When trigonal C2 Si1 Ti1 (space group P3m1) is calculated with DFT-HSE06, the calculated minimum vertical band gap is 2.246 eV. We ran DFT-PBE on a (111)-oriented surface of vacancy-ordered double perovskite cesium hexachloroplumbate(IV) (space group Fm-3m) (film thickness 18.8 Å) and found that its calculated minimum vertical band gap is 1.490 eV. When monoclinic lanthanum niobate(010) (film thickness 5.7 Å) is calculated with HSE06@PBE (remark: doubtful), the calculated minimum vertical band gap is 6.773 eV. In experiments on bulk LaNbO4 (monoclinic fergusonite, C2/c), the band gap is 4.35 eV (powder, UV-vis diffuse reflectance). We ran HSE06@PBE on a (001) thin film of hafnia (~8 Å thick) and found that its calculated minimum vertical band gap is 4.808 eV.